First-principles data

formula; symmetry; system; theory; remark; calculated energy gap [eV]; measured
Al2PtMo5; P-4m2; -; DFT-LDA; -; 0.00; -
CdCu2SiO3Se; Cm; -; HSE06 hybrid DFT; doubtful; 0.61; -
ZnBeSe2; I-42d; -; RS-DDH; -; 3.76; -
α-silver aluminium oxide; -; shear strain of +1.5% between the [0001] and [11-20] directions; HSE06 hybrid DFT; -; 2.80; unstrained AgAlO2 (R-3m): optical gap = 3.6 eV (powder, diffuse reflectance)
CdSnGe2O6; R3; -; r2SCAN+rVV10; doubtful: two programs disagree under rVV10; 1.86; -
Hg3Cd3Se2S4; Cm; -; HSE06 hybrid DFT; -; 1.06; -
Al2GaSb3; I-4m2; external pressure of 1 GPa; MS0; -; 1.06; -
Ag3SiF7; Cm; biaxially strained by +4.5% in the (100) plane; HSE06 hybrid DFT; -; 3.06; -
Sn2CdMgP2As2; P1; under uniaxial strain of +3% in the [100] direction, other dimensions fixed; HSEsol; -; 1.06; -
scandium orthoniobate (ScNbO4); P21/c; -; HSE06 hybrid DFT; -; 3.57; ScNbO4 (monoclinic wolframite-type, P2/c): band gap = 4.8 eV (powder, UV-vis diffuse reflectance)
CdZn3S2Se2; Amm2; on the lattice of MgZn3S2Se2; GLLB-SC; -; 2.32; -
AlGa2In2As5; R3m; -; HSE06 hybrid DFT; -; 0.74; -
ZrAg5; Cmmm; -; r2SCAN meta-GGA; -; 0.00; -
ZnMgBa6O8; R32; -; r2SCAN meta-GGA; -; 2.54; -
cubic trivanadium silicide; -; -1% axial strain in the [110] direction; DFT (PBEsol); -; 0.00; unstrained V3Si (Pm-3n): band gap = 0 eV (a metal, no gap)
InAlBAs3; Cm; -; HSE06 hybrid DFT; -; 1.04; -